rhombohedral silver bismuth selenide, at a pressure of 3 GPa by HSE06 -> calculated band gap 0.73 eV; vs measured: AgBiSe2 (P-3m1) at ambient pressure: band gap 0.6 eV (at an unstated temperature)
Ca5Ag4Al [P4/mmm] by HSE06 -> calculated band gap 0.00 eV
LiAg₂TaSe₄ [I-4, #82], -1.5% [100] uniaxial strain by SCAN0 -> calculated band gap 2.88 eV
Ba₂HfGeO₆ [P4/mmm, #123] by LDA -> calculated band gap 1.74 eV
NiVO4 [P2/c], on the lattice of FeVO4 by r2SCAN -> calculated band gap 0.00 eV
cesium copper tribromide (CsCuBr₃) [I4/mmm, #139] by PBEsol+DMFT -> calculated band gap 0.54 eV; vs measured: CsCuBr3 (orthorhombic, face-sharing octahedral dimers, C2221): band gap 1.8 eV (powder, 300 K, diffuse reflectance UV-Vis)
MoCrSb₄ [Cm, #8], +1.2% biaxial strain parallel to (001) by HISS -> calculated band gap 0.00 eV
Cu₂Te₃ [R-3m, #166] by HSEsol -> calculated band gap 0.00 eV